Calculated properties

1. GaInNi12Fe2 (I4/mmm): PBEsol density of states within about 0.4 eV of the Fermi level 0.824 states/eV per atom, spin polarisation near the Fermi level -36.03 %, largest spin moment on one atom 2.810 μB
2. LiCoO2 (LCO) (P6_3/mmc): AM05 elastic constant C33 269.2 GPa, elastic constant C44 5.17 GPa, Poisson's ratio (Hill average) 0.377 [lab value: LiCoO2 (R-3m): Poisson's ratio 0.24 (pulse-echo ultrasound)]
3. InAgPdPt (Pmmm): HSE06 (remark: doubtful) mean Fermi velocity 7.808 10⁵ m/s
4. C12H12Cl4AuN2 (P-1), at 0.5 GPa: r2SCAN+D3(BJ) lattice constant a 6.649 Å, lattice constant b 7.272 Å, lattice constant c 8.220 Å, density 2.492 g/cm³, mean distance to the nearest neighbour 1.306 Å, shortest distance from C to its first shell of neighbours 1.078 Å
5. CdCu2GeS2Se2 (C2): r²SCAN formation energy -0.47 eV per atom
6. Cu3Na2RbP2 (R-3m): HSE06 calculated smallest direct gap 1.490 eV, hole mass (harmonic mean over directions) 0.444 m_e
7. alpha-silver gallium oxide (R-3m), uniaxially strained by +1.6% along [0001]: TASK mean electron effective mass 0.37 electron masses
8. PtPd2Au (P4/mmm), +3% biaxial strain in the (001) plane: HSE06 volume 15.7 Å³ per atom
9. β-oxygen, -1% biaxial strain parallel to (0001): HSEsol mean electron effective mass 2.60 electron masses
10. ScB3N4 (Amm2): r²SCAN mean electron effective mass 0.82 electron masses
11. InAlPt2Ta2 (P-4m2): SevenNet-l3i5 (machine-learned potential) bulk modulus 156 GPa
12. Ga2SiGeO6 (P31m), under 9 GPa pressure: PBEsol volume 11.4 Å³ per atom